Formula  Space group  System  Method  Remark  Result  observed
Ba4HfO6  #167  -  GGA-PBE  -  crystal density 6.612 g/cc; mean nearest-neighbour distance 2.375 Å; a-axis lattice constant 10.50 Å; c 13.00 Å; first-shell ⟨d⟩ at the Ba site 2.844 Å  -
Mn3Al  #225  -  GGA-PBE  not the ground state  crystal density 6.882 g/cc; mean nearest-neighbour distance 2.468 Å; a-axis lattice constant 5.699 Å; Mn-site bond length averaged over the 8 nearest neighbours 2.468 Å  Mn3Al (Fm-3m): a = 5.79 Å (film, 50 nm, X-ray diffraction)
TaIrS4  #10  -  PBE+D3(BJ)  -  crystal density 7.628 g/cc; mean nearest-neighbour distance 2.405 Å; a-axis lattice constant 5.581 Å; lattice parameter b 3.473 Å; c 5.637 Å; β angle of the conventional unit cell 92.62 °  -
ZnSe  #194  -  DFT-LDA  -  crystal density 6.727 g/cc; mean nearest-neighbour distance 2.612 Å; a-axis lattice constant 3.705 Å; c 5.995 Å; shortest interatomic distance involving Zn 2.612 Å  ZnSe (sphalerite, F-43m): density = 5.264 g/cm³
MoPt  #164  -  r²SCAN  -  crystal density 15.46 g/cc; mean nearest-neighbour distance 2.733 Å; a-axis lattice constant 2.759 Å; c 18.97 Å; Pt-site bond length averaged over the 12 nearest neighbours 2.799 Å  MoPt (phase not stated): density = 15.7 g/cm³ (approximate)
InGaAl2O6  R3  R3 order with 88% unlike pairs  r²SCAN  -  crystal density 5.706 g/cc; mean nearest-neighbour distance 1.913 Å; a-axis lattice constant 5.019 Å; c 26.77 Å  -
TeMoO6  #123  -  GGA-PBE  -  crystal density 4.748 g/cc; mean nearest-neighbour distance 1.902 Å; a-axis lattice constant 5.406 Å; c 3.824 Å  -
Ge2HfSnO6  #83  -  GGA-PBEsol  -  crystal density 7.133 g/cc; mean nearest-neighbour distance 2.119 Å; a-axis lattice constant 5.550 Å; c 4.070 Å; Ge-site bond length averaged over the 8 nearest neighbours 2.608 Å  -
Mg2GeZnO4  #160  -  GGA-PBE  -  crystal density 4.852 g/cc; mean nearest-neighbour distance 2.172 Å; a-axis lattice constant 3.092 Å; c 31.07 Å; Ge-site bond length averaged over the 6 nearest neighbours 2.366 Å  -
MoSiC2  #186  -  DFT-LDA  -  crystal density 5.451 g/cc; mean nearest-neighbour distance 1.912 Å; a-axis lattice constant 3.070 Å; c 11.05 Å; Mo-site bond length averaged over the 4 nearest neighbours 2.027 Å  -
Al3GaN4  #156  -  GGA-PBE  -  crystal density 3.931 g/cc; mean nearest-neighbour distance 1.914 Å; a-axis lattice constant 3.150 Å; c 20.32 Å; first-shell ⟨d⟩ at the Ga site 1.941 Å  -
Cu2PI  R-3m  -  GGA-PBEsol  -  crystal density 6.806 g/cc; mean nearest-neighbour distance 2.492 Å; a-axis lattice constant 3.695 Å; c 17.64 Å; Cu-site bond length averaged over the 3 nearest neighbours 2.369 Å  -
Ag2KVF6  #225  -  GGA-PBEsol  -  crystal density 4.356 g/cc; mean nearest-neighbour distance 2.170 Å; a-axis lattice constant 8.618 Å; Ag-site bond length averaged over the 12 nearest neighbours 3.059 Å  -
PbTi2SnSe6  #123  -  GGA-PBE  -  crystal density 5.945 g/cc; mean nearest-neighbour distance 2.703 Å; a-axis lattice constant 5.002 Å; c 9.996 Å; Se-site bond length averaged over the 2 nearest neighbours 2.501 Å  -
Pt  Fm-3m  +0.8% biaxial strain in the (001) plane  GGA-PBEsol  -  crystal density 21.44 g/cc; mean nearest-neighbour distance 2.767 Å; shortest Pt nearest-neighbour distance 2.767 Å; longest Pt bond length in the first coordination shell 2.793 Å; ε_⊥ (normal to the (001) plane) -1.115 %  unstrained Pt (fcc, Fm-3m): density = 21.4 g/cm³ (293 K)
SbMnSe3  #12  -  rev-vdW-DF2  -  crystal density 5.723 g/cc; mean nearest-neighbour distance 2.528 Å; a-axis lattice constant 6.748 Å; lattice parameter b 11.39 Å; c 6.567 Å; β angle of the conventional unit cell 108.0 °  -
Heusler TiNi2Ga  -  -  r²SCAN  -  crystal density 7.859 g/cc; mean nearest-neighbour distance 2.526 Å; a-axis lattice constant 5.834 Å; Ga-site bond length averaged over the 8 nearest neighbours 2.526 Å  a = 5.88 Å (diffraction)
NaIO2Cl2  Cmcm  -  GGA-PBEsol  -  crystal density 3.261 g/cc; mean nearest-neighbour distance 2.144 Å; a-axis lattice constant 9.034 Å; lattice parameter b 7.490 Å; c 7.610 Å; first-shell ⟨d⟩ at the Cl site 2.546 Å  -
spinel HgCr2S4  -  -2% uniaxial strain along [110]  GGA-PBEsol  -  crystal density 5.506 g/cc; mean nearest-neighbour distance 2.393 Å; shortest S nearest-neighbour distance 2.372 Å; longest S bond length in the first coordination shell 2.491 Å; average Poisson strain 0.678 %  unstrained HgCr2S4 (spinel, Fd-3m): density = 5.32 g/cm³
HfNbSi2  #47  -  GGA-PBEsol  -  crystal density 8.409 g/cc; mean nearest-neighbour distance 2.644 Å; a-axis lattice constant 3.675 Å; lattice parameter b 3.803 Å; c 4.628 Å; Hf-site bond length averaged over the 12 nearest neighbours 2.865 Å  -
Li2ZnTaO4  #187  -  GGA-PBE  -  crystal density 5.926 g/cc; mean nearest-neighbour distance 1.961 Å; a-axis lattice constant 3.504 Å; c 8.544 Å; Ta-site bond length averaged over the 5 nearest neighbours 1.989 Å  -
Cd3Al2O6  #160  -  GGA-PBEsol  -  crystal density 5.926 g/cc; mean nearest-neighbour distance 2.018 Å; a-axis lattice constant 3.218 Å; c 45.66 Å; first-shell ⟨d⟩ at the Al site 1.971 Å  -
CoZnSi2As2  R3m  -  GGA-PBEsol  -  crystal density 5.728 g/cc; mean nearest-neighbour distance 2.419 Å; a-axis lattice constant 3.889 Å; c 21.93 Å; Zn-site bond length averaged over the 8 nearest neighbours 2.642 Å  -
LaCuSbCl  #160  -  GGA-PBE  -  crystal density 3.930 g/cc; mean nearest-neighbour distance 2.479 Å; a-axis lattice constant 4.792 Å; c 22.93 Å; first-shell ⟨d⟩ at the Sb site 2.416 Å  -